{"compound": "ordered GaTe0.25Se0.25S0.5", "system": "ultrathin sheet", "method": "GLLB-SC", "hole mass (harmonic mean over directions) [m_e]": 0.235}
{"compound": "W3S5Te", "space_group": "#8", "method": "GFN1-xTB (tight binding)", "remark": "doubtful: it relaxed to a cell whose proportions differ from the given one's by over 8%", "hole mass (harmonic mean over directions) [m_e]": 0.872}
{"compound": "CaZnSO", "space_group": "#25", "method": "r2SCAN+rVV10", "remark": "doubtful", "hole mass (harmonic mean over directions) [m_e]": 0.614}
{"compound": "B3AlNAs3", "space_group": "#38", "method": "HSE", "hole mass (harmonic mean over directions) [m_e]": 0.276}
{"compound": "antifluorite Mg2C", "method": "r²SCAN", "remark": "doubtful", "hole mass (harmonic mean over directions) [m_e]": 0.377}
{"compound": "ordered MoS1.25Se0.5Te0.25", "space_group": "#6", "method": "r2SCAN+D3(BJ)-ATM+SOC", "hole mass (harmonic mean over directions) [m_e]": 0.911}
{"compound": "ordered HfS0.2Se1.8", "space_group": "#8", "method": "GLLB-SC", "hole mass (harmonic mean over directions) [m_e]": 0.606}
{"compound": "ordered CdSn0.5Ge0.5PAs", "space_group": "#5", "method": "HSE", "hole mass (harmonic mean over directions) [m_e]": 0.144, "energy of mixing from CdSnPAs and CdGePAs in the I212121 structure [meV/atom]": 3.408}
{"compound": "AgAlTe2", "space_group": "#14", "method": "r²SCAN", "hole mass (harmonic mean over directions) [m_e]": 0.769}
{"compound": "Si4AsN3O2", "space_group": "P1", "method": "r²SCAN", "hole mass (harmonic mean over directions) [m_e]": 2.488, "median energy of the optical transitions [eV]": 8.339}
{"compound": "epsilon-InSe", "method": "GLLB-SC", "hole mass (harmonic mean over directions) [m_e]": 0.220, "experiment": "InSe (gamma-rhombohedral, R3m): hole mass 0.17 m_e (along c, quoted measured value from earlier work)"}
{"compound": "YInN2", "space_group": "Pmmm", "method": "r²SCAN", "remark": "doubtful", "hole mass (harmonic mean over directions) [m_e]": 0.477}